DFT results

- stannite Cu$_2$CdSnTe$_4$, uniaxially strained by -1.6% along [001]: DFT-PBEsol lowest zone-centre optic mode frequency (negative when imaginary) 40.65 1/cm
- Zn$_2$PN$_3$ in Cmc2$_1$, under uniaxial strain of +2% in the [100] direction, other dimensions fixed: DFT-r2SCAN mean nearest-neighbor separation 1.766 angstrom, min. P–1NN distance 1.621 angstrom, longest P bond length in the first coordination shell 1.726 angstrom
- NaCd2InBr6 in R3: DFT-PBEsol bulk modulus 28 GPa
- ZrSn$_2$S$_6$ in R-3, constrained to the ZrSn$_2$Se$_6$ lattice: DFT (LDA) lowest zone-centre optic mode frequency (negative when imaginary) -48.96 1/cm
- Heusler NbCo$_2$Al, ε$_{biax}$ = +0.8% in the (001) plane: WC calculated electronic band gap 0.00 eV
- Ga4PAsSb2 in Pmm2: DFT-r2SCAN density 5.221 g/cc, mean nearest-neighbor separation 2.511 angstrom, length of lattice vector a 4.139 angstrom, b-axis length 4.140 angstrom, lattice constant c 11.66 angstrom, average of the 4 shortest interatomic distances from the Ga site 2.534 angstrom
- Ta$_2$NbSi in Ama2: AM05 formation enthalpy -0.37 eV/atom
- YLuTaAsO8 in I-4m2: PET-OMAD-S (machine-learned potential) lowest zone-centre optic mode frequency (negative when imaginary) 74.75 1/cm
- YTaO4 in Cmc21: SevenNet-l3i5 (machine-learned potential) average volume per atom 13.6 Å³/atom [expt.: YTaO4 (P2/c): volume = 12.22 Å³/atom (diffraction)]
- Rb$_3$RhH$_6$ in Fm-3m, uniaxially strained by -0.8% along [110]: DFT-PBEsol total energy per atom referenced to zero strain 0.113 meV/atom, tension-positive uniaxial stress -0.283 GPa
- HgHfI6 in R-3: DFT-PBEsol (remark: without LO-TO splitting) highest optical phonon frequency at Γ 146 1/cm
- Ti$_5$Ir in Cmmm: SevenNet-l3i5 (machine-learned potential) G$_H$ 20.63 GPa, Young's modulus E in the Hill approximation 58.59 GPa, VRH Poisson's ratio 0.420, longitudinal sound velocity v$_l$ (polycrystalline) 4.532 km s⁻¹, transverse wave speed c$_T$ in a polycrystalline solid 1.682 km s⁻¹, elastic Debye temperature θ$_D$ 223.8 K
- Na$_3$Ag$_2$F$_4$Br in Cm: DFT-HSE06 formation enthalpy -1.87 eV/atom
- TaNb$_2$Al$_9$ in Fmmm: DFT-r2SCAN (remark: doubtful) electron-phonon mass enhancement parameter λ 0.099, electronic mean free path at T = 300 K 40.10 nm
- Zr$_6$CuP$_2$ in P-62m: PET-OMat-S (machine-learned potential) G$_H$ 55.48 GPa, Young's modulus E in the Hill approximation 144.9 GPa, elastic stiffness coefficient c$_{11}$ 198.7 GPa, elastic stiffness coefficient c$_{12}$ 95.32 GPa, elastic stiffness coefficient c$_{13}$ 91.79 GPa, elastic stiffness coefficient c$_{33}$ 168.4 GPa
- Li$_3$Zr$_3$PdPt$_2$Ga$_3$ in Imm2: DFT-r2SCAN (remark: doubtful) total (electronic + ionic) dielectric constant 24.7
- TiSnSe$_4$ in P222$_1$: DFT-r2SCAN lowest zone-centre optic mode frequency (negative when imaginary) 34.24 1/cm, average lattice thermal conductivity at 300 K 0.950 W/mK, orientation-averaged phonon thermal conductivity at 300 K for isotopically pure material 0.963 W/mK
- NaCl-type ZnSe: optB88-vdW electronic DOS in a window of about ±0.2 eV centered on the Fermi energy 0.339 states/eV per atom, ⟨v$_F$⟩ 4.208 10⁵ m/s, relative energy vs. the wurtzite polymorph 206.8 meV/atom
- Mg$_2$Sc$_2$Co in I4/mmm: vdW-DF-cx electronic DOS in a window of about ±0.4 eV centered on the Fermi energy 0.643 states/eV per atom, electron spin polarization in an energy window around E$_F$ -0.75 %, maximum spin magnetic moment on a single atom 0.778 μB
- Sc$_2$PbSnO$_6$ in R3, ε$_{biax}$ = +3% in the (0001) plane: LAK calculated electronic band gap 2.83 eV
- HfZrPb in P4/nmm, constrained to the HfZrSn lattice: DFT-r2SCAN lowest zone-centre optic mode frequency (negative when imaginary) 59.95 1/cm
- SrAu$_2$In$_5$ in C2/m: MACE-MPA-0 (machine-learned potential) bulk modulus 47 GPa
- ScPdCuSn in F-43m: DFT-HSE06 calculated electronic band gap 0.00 eV
- CaMg$_2$Ag$_2$ in I4/mmm, ε$_{biax}$ = +2% in the (100) plane: DFT-r2SCAN (remark: doubtful: the k-mesh, or the interpolation on it, may be too coarse; without LO-TO splitting) highest optical phonon frequency at Γ 281 1/cm
- CaAuLi in Cm: HISS average volume per atom 22.7 Å³/atom
- β-Mg$_2$Si, ε$_{biax}$ = -1% in the (111) plane: AM05 average volume per atom 20.8 Å³/atom [expt.: unstrained Mg2Si (Fm-3m): volume = 21.22 Å³/atom (diffraction)]
- Pb$_6$CdTe$_7$ in I4/mmm: DFT-PBEsol (remark: without LO-TO splitting) highest optical phonon frequency at Γ 130 1/cm
- Sc3Ru2Al in P4/mmm: DFT-r2SCAN formation enthalpy -0.64 eV/atom
- Ga$_4$Si in I4/m: DFT-PBEsol average volume per atom 17.1 Å³/atom
- Cu$_2$NiSiS$_3$Te in Cm: optB86b-vdW electronic DOS in a window of about ±0.2 eV centered on the Fermi energy 0.636 states/eV per atom, electron spin polarization in an energy window around E$_F$ -15.55 %, maximum spin magnetic moment on a single atom 0.826 μB
- LuTlTe2 in R-3m: PET-OMAD-S (machine-learned potential) G$_H$ 17.01 GPa, Young's modulus E in the Hill approximation 43.67 GPa, elastic stiffness coefficient c$_{11}$ 51.86 GPa, elastic stiffness coefficient c$_{12}$ 17.93 GPa, elastic stiffness coefficient c$_{13}$ 27.53 GPa, elastic stiffness coefficient c$_{33}$ 55.38 GPa
- MnFeIn$_2$ in Fm-3m: PBEsol+DMFT largest paramagnetic-state d-shell local moment at long times 3.348 μB, maximum short-time (τ = 0) d-shell moment 3.512 μB